With r2SCAN+rVV10, we obtain for Ni₃Rh (space group I4/mmm, No. 139) (on the lattice of CoNi3) a N(E) within ~0.2 eV of E_F of 0.966 states/eV per atom, an avg. Fermi velocity v_F of 3.210 10⁵ m/s, a spin polarisation of the electronic states near the Fermi level of -59.81 % and a maximum spin magnetic moment on a single atom of 0.811 μB.

With r2SCAN, we obtain for BiZr₂NaTe₂ (space group R3̄m, No. 166) a crystal density of 6.589 g/cm³, a nearest-neighbor distance averaged over all atoms of 3.001 Å, a lattice constant a of 4.215 Å, a c of 32.91 Å and an avg. NN distance at the Bi site (6 neighbors) of 2.938 Å.

Calculations on Co₂C (space group Pnnm, No. 58) (-2.4% uniaxial strain along [100]) with PBEsol yield a lowest q = 0 optical phonon frequency ν_opt (minus sign if imaginary) of 150.7 cm⁻¹.

With r2SCAN, we obtain for BiKS₂ (space group R3m, No. 160) a mean atomic volume of 27.5 Å³/atom. In experiments on BiKS2 (R-3m), the volume is 27.18 Å³/atom (293 K, diffraction).

With LDA, we obtain for ordered BaGaAlSe₁.₅S₂.₅ (space group P1, No. 1) (remark: doubtful) a m_h* (harmonic average over directions) of 0.687 m_e.

With PET-OMat-S (machine-learned potential), we obtain for VNi6Cd (space group P4/mmm) a bulk modulus B_0 of 175 GPa.

With PET-OMAD-S (machine-learned potential), we obtain for CdLi₂SiSe₄ (space group I4̄2m, No. 121) a bulk modulus B_0 of 37 GPa.

Calculations on As4S5 (space group P21/m) with LDA yield a computed bandgap of 1.39 eV.

With HSE06, we obtain for TlBiF₆ (space group R3̄, No. 148) a computed bandgap of 3.51 eV.

Calculations on ordered Cd₀.₂Zn₀.₈O (space group C2/m, No. 12) with MACE-MPA-0 (machine-learned potential) (remark: without LO-TO splitting) yield a highest Γ-point phonon frequency of 478 cm⁻¹.

Calculations on MgScNO (space group P4/mmm) with PBEsol (remark: without LO-TO splitting) yield a highest Γ-point phonon frequency of 541 cm⁻¹.

With PBEsol, we obtain for Al₂VHf (space group P4/mmm, No. 123) a lowest q = 0 optical phonon frequency ν_opt (minus sign if imaginary) of 105.3 cm⁻¹, a ρ_ab (phonon-limited, 300 K) of 27.06 μΩ·cm, a phonon contribution to the c-axis resistivity at room temperature of 27.71 μΩ·cm, an electron-phonon coupling strength λ of 0.558 and a 300 K electron mean free path of 4.722 nm.

Calculations on Al₂GeS (space group I4̄2d, No. 122) with HSE06 yield a lattice constant a of 5.571 Å, a c of 11.33 Å, a crystal density of 2.998 g/cm³, a nearest-neighbor distance averaged over all atoms of 2.426 Å, a shortest bond length from Ge to its first coordination sphere of 2.426 Å and a longest Ge–neighbour distance in the first coordination sphere of 2.426 Å.

With PBEsol, we obtain for Co2HfSi2 (space group I4/mmm) a lowest q = 0 optical phonon frequency ν_opt (minus sign if imaginary) of 142.6 cm⁻¹.

Calculations on Hg₄O₂TeS (space group Cm, No. 8) with PBEsol yield a N(E) within ~0.4 eV of E_F of 0.154 states/eV per atom and a highest phonon frequency at q = 0 for the cell used in the calculation of 470.1 cm⁻¹.

Calculations on ordered Mg₀.₅Cd₀.₂₅Zn₀.₂₅Te (space group Cm, No. 8) (+0.75% uniaxial strain along [010]) with PET-OMat-S (machine-learned potential) yield a mean atomic volume of 33.8 Å³/atom.